Simulation summary

Crystal & Space group & System & Functional & Mean atomic volume [Å³ per atom] & measured \\
\hline
Hg2Zn3Te5 & R3m & - & PBEsol & 30.5 & - \\
BaLuP2O8 & P-3m1 & at 2 GPa & PET-OMat-S (machine-learned potential) & 15.6 & - \\
InGa5Al2As8 & C2, monoclinic & at a pressure of 4.5 GPa & SevenNet-0 (machine-learned potential) & 22.8 & - \\
MnCoNi6 & Pmm2 & +1.5% uniaxial strain along [001] & MEAM (force field) & 11.2 & - \\
Ca4Ni4Si3Ge & R3, rhombohedral & +1.5% equibiaxial strain in (0001) & HSE06 & 19.5 & - \\
MnFe2Al3 & Cmmm, orthorhombic & - & WC & 12.0 & - \\
A15 V3Au & Pm-3n & +0.75% biaxial strain in the (111) plane & PBEsol & 14.0 & unstrained V3Au (Pm-3m): volume 15.57 Å³/atom (diffraction) \\
Cs2LiNF6 & Fm-3m, cubic & at a pressure of 3 GPa & PET-OMat-S (machine-learned potential) & 14.7 & - \\
Ta3WB3 & R3m, rhombohedral & at a pressure of 6 GPa & MACE-MPA-0 (machine-learned potential) & 12.5 & - \\
Rh5Ag3 & Pmm2 & - & PBEsol & 14.6 & - \\
GeSe & P6_3/mmc, hexagonal & at a pressure of 1 GPa & vdW-DF-cx & 22.9 & GeSe (Pnma) at ambient pressure: volume 22.57 Å³/atom (diffraction) \\
monoclinic Pt3Si & - & -1.5% equibiaxial strain in (001) & CHGNet 0.3.0 (machine-learned potential) & 15.3 & - \\